PBEsol+DMFT at 600 K, paramagnetic run on cubic Co2GeO4 [Fd-3m] finished: largest instantaneous local magnetic moment along one axis from DMFT = 2.89 μ_B, largest long-time local moment (z component, paramagnetic DMFT) = 2.9 μ_B, paramagnetic DFT+DMFT gap = 2.9 eV; vs measured: optical gap 3.16 eV (at an unstated temperature, by diffuse reflectance spectroscopy)
r2SCAN+D4 run on triclinic (As4S4)2(SCl2) [P1] finished: computed band gap E_g = 1.50 eV